Computed values

GGA-PBEsol run on tetragonal Mg1 Sc2 in I4/mmm finished: formation energy per atom = -0.02 eV atom⁻¹
an independent-particle absorption spectrum (r2SCAN, shifted to HSE06's gap) run on Na3Li2Ge2S5 in P-1, gap: HSE06, wavelength: 589, thickness: 500 finished: calculated absorption onset relative to the band gap = 0.02 eV, refractive index at a wavelength of 589 nm = 2.28, Δn(589 nm) = 0.109
r2SCAN, averaged at 300 K run on monoclinic Cr1 K1 S4 Sn1 in P2/m finished: average effective mass of holes = 1.27 m₀
HSE06 run on tetragonal F5 H4 N1 O2 in I-4 finished: calculated Eg = 6.07 eV
r2SCAN+rVV10 run on α-SnO in P4/nmm finished: volume per atom = 17.2 Å³/atom [experiment: volume 17.46 Å³/atom (diffraction)]
r²SCAN run on hexagonal PtSn finished: volume per atom = 20.3 Å³/atom [experiment: volume 19.81 Å³/atom (diffraction)]
r²SCAN run on rhombohedral Ba2 H1 N1 in R-3m finished: mean refractive index change per unit pressure = 34.64 10⁻³ per GPa, maximum stress-optic constant C = 67.53 per TPa, highest AO figure of merit for longitudinal acoustic waves = 69.6 10⁻¹⁵ s³/kg, highest value of the Brillouin figure n⁷p²/(ρv) = 2789.7 10⁻⁹ m² s/kg
r2SCAN with independent particles and HSE06's gap, at long wavelengths run on tetragonal Ca3 Li1 N4 Nb1 in I4_1/a finished: Δn(ω→0) in the IPA = 0.084, zero-frequency IPA refractive index n(0) = 2.24
r2SCAN+D4 run on rhombohedral Br3 P1 in R-3 finished: density ρ = 3.30 g/cc [experiment: Br3 P1 (Pnma): density 3.47 g/cm³ (from unit cell)]
HSE06 run on pyrite-type CdS2 finished: volume per atom = 21.4 Å³/atom
r²SCAN run on cubic Nb1 S4 Tl3 in I-43m finished: density ρ = 6.00 g/cc, ΔE vs. competing phases = -54 meV/atom, atomisation energy per atom = 3.86 eV atom⁻¹
HSE06 run on cubic Al1 Cl6 Cs2 Li1 in Fm-3m finished: calculated Eg = 5.39 eV
r²SCAN run on Cs2TaSbO6 in P21/m finished: density ρ = 5.43 g/cc, ΔE vs. competing phases = 54 meV/atom, atomisation energy per atom = 5.12 eV atom⁻¹
HSE06 run on monoclinic Be1 Ca1 Mg1 N2 in C2/m finished: calculated Eg = 1.98 eV
a relaxation time of 10 fs in r2SCAN run on tetragonal Ba1 Cd1 Te2 in I4/mcm, temperature: 300, doping: 20 finished: doping-optimized n-type power factor at 300 K for a 10 fs scattering time = 21.5 μW/(cm K²), maximum p-type power factor at 300 K (τ = 10 fs) = 8.8 μW/(cm K²)
a learned potential (on structures that it relaxed and DFT didn't) run on NiAs-type ScTe in P63/mmc, ion: Sc, by: vacancy, directions: 1 finished: activation energy for Sc vacancy hopping (machine-learned force field) = 1.59 eV